crystal  space group  system  method  result  observed
Fe5B2  Cmmm  (101) surface  r²SCAN  work function 5.0 eV  -
aluminum titanium nitride AlTiN2  P4/mmm, No. 123  -  r²SCAN  volume per atom 9 Å3/atom  -
GaInSeS2  Cmc21, No. 36  -  HSE06  valence band complexity factor N_v*K* from HSE06 3.9; m_h* in the lightest direction (HSE06) 0.61 m₀; HSE06 hole effective mass along the heaviest direction 1.39 m₀; smallest HSE06-calculated vertical energy distance from the hole band to the next band near the VB edge 0.06 eV; assured p-type complexity factor at the HSE06 level 3.2; assured hole density-of-states effective mass (HSE06) 2.05 m₀  -
Cd5Se4S  R3m  -  HSE06  theoretical VBM–CBM gap 1.5 eV  -
half-Heusler PtTiGe  -  -  Boltzmann equation in r2SCAN+rVV10  off-diagonal share of the lattice thermal conductivity at room temperature from r2SCAN Boltzmann transport 0.85 %; κ_ph anisotropy ratio (max/min, 300 K, r2SCAN-BTE) 1.00; r2SCAN BTE phonon thermal conductivity κ_ph in the direction of poorest heat conduction at room temperature 28.87 W m-1 K-1; r2SCAN BTE mode-averaged phonon linewidth normalized by frequency at room temperature 0.40 %; r2SCAN BTE lattice thermal conductivity at room temperature, averaged over x, y and z 28.87 W m-1 K-1; mean phonon thermal conductivity κ_ph at room temperature and 20 nm grain size calculated using r2SCAN with van der Waals corrections 5.517 W m-1 K-1  -
Sc-Mg-Rh compound Sc2Mg2Rh  I4/mmm, No. 139  -  r²SCAN  ρ_el-ph (T = 300 K, lowest-resistivity direction) 15.11 μΩ·cm  -
VSb6O12  R-3, No. 148  -  r²SCAN  shear modulus 13 GPa; elastic modulus 33 GPa  -
Ca2Cu3AlGe4  C222  -  r²SCAN  mass density 5.50 g/cm3; energy relative to the most stable decomposition products 2 meV/atom; cohesive energy 3.93 eV/atom; density of states at the Fermi level 0.20 per eV per atom  -
hafnium telluride HfTe5  Cmcm, No. 63  -  r2SCAN+rVV10  volume per atom 34 Å3/atom  volume = 32.95 Å³/atom (diffraction)
Ga3CuP2Se2  P-4m2, No. 115  -  r²SCAN  r2SCAN-calculated ε_inf 9.36  -
BiP5  P21/m  -  r²SCAN  volume per atom 22 Å3/atom  -
zirconium selenide ZrSe3  P21/m, No. 11  -  r2SCAN+rVV10  bulk modulus K 38 GPa  -
Sc4GaTe  Pnma  -  r²SCAN  volume per atom 22 Å3/atom  -
CaMnO2Cl  C2/m  -  r²SCAN  shear modulus 29 GPa; elastic modulus 77 GPa  -
KGaTe2  I-42d  -  r²SCAN  volume per atom 36 Å3/atom  -
Ca-Pd compound CaPd5  P6/mmm, No. 191  -  r²SCAN  mass density 8.85 g/cm3; energy relative to the most stable decomposition products 8 meV/atom; cohesive energy 4.14 eV/atom; density of states at the Fermi level 0.89 per eV per atom  -
Sc5Si3  P63/mcm  -  r²SCAN  300 K resistivity of 8-nm-wide square nanowires from r2SCAN, corrected for spin-orbit interaction where applicable 122.7 μΩ·cm; electron mean free time in the Drude model at room temperature 15.2 fs; phonon-limited resistivity at 77 K from the Ziman formula (r2SCAN, including any spin-orbit correction) 12.67 μΩ·cm; intraband plasma energy at the r2SCAN level 1.84 eV; temperature coefficient of the phonon-limited resistivity at room temperature (r2SCAN, with any spin-orbit correction) 0.380 % per K; ρ_max/ρ_min over directions (r2SCAN, SOC-corrected where applicable) 1.24  -
Al2TeSe4  I4/m, No. 87  -  r2SCAN+rVV10  mass density 4.56 g/cm3; energy relative to the most stable decomposition products -2 meV/atom; cohesive energy 3.69 eV/atom  -
BiSbTe2S  R3m, No. 160  -  r2SCAN+rVV10  shear modulus 19 GPa; elastic modulus 48 GPa  -
Rb2TeS4  C2/m, No. 12  -  r2SCANh  high-frequency dielectric constant ε_∞ 5.24; lowest zone-center optical phonon frequency 44 cm⁻¹; highest phonon frequency at Γ with the non-analytical term correction 495 cm⁻¹  -
zirconium tantalum germanide Zr2TaGe2  P4/mbm, No. 127  -  r²SCAN  volume per atom 18 Å3/atom  -
Rb2W3O12Te  P31c, No. 159  -  r2SCAN+rVV10  bulk modulus K 64 GPa  -
zirconium iridium nitride Zr3IrN  Cmcm, No. 63  -  r²SCAN  theoretical VBM–CBM gap 0.0 eV  -
bismuth indium sulfide BiInS2  R-3m, No. 166  -  r²SCAN  formation energy per atom -0.4 eV/atom  -
In3AsTe6  P-1  -  r2SCAN+rVV10  bulk modulus K 24 GPa  -
mercury thallium sulfide Hg3Tl3S  P21/m, No. 11  -  r²SCAN  mass density 10.19 g/cm3; energy relative to the most stable decomposition products 33 meV/atom; cohesive energy 1.69 eV/atom; density of states at the Fermi level 0.23 per eV per atom  -
TiSiO4  Cmmm, No. 65  -  r²SCAN  bulk modulus K 269 GPa  -
SrNdAlO4  I4mm  (100) surface  r2SCAN+rVV10  specific surface energy 1.7 J/m2  -
yttrium manganese oxide Y3MnO7  C2221, No. 20  -  HSE06, on the structure from r2SCAN  high-frequency dielectric constant ε_∞ 5.13  -
calcium bismuth selenide CaBi2Se4  R-3m, No. 166  -  r²SCAN  bulk modulus K 25 GPa  -
(10-11)-oriented TlBS2 surface  R-3c, No. 167  -  r2SCAN+rVV10  specific surface energy 0.2 J/m2  -
PtTeO4  P42/m, No. 84  -  HSE06  theoretical E_g^dir 2.41 eV  -